compound; symmetry; case; theory; calculated minimum direct band gap [eV]; observed
CdCu2S2SiTe2; #5; -; AM05+U; 0.901; -
InN2Y; #122; -; HSE06 hybrid DFT; 2.638; -
B2NP; #156; +1.5% equibiaxial strain in (11-20); HSE06 hybrid DFT; 1.655; -
AlInP2; #122; -; r2SCAN meta-GGA; 1.995; In0.5Al0.5P (zincblende random alloy, F-43m): smallest direct gap 2.6 eV (film, low-temperature optical absorption)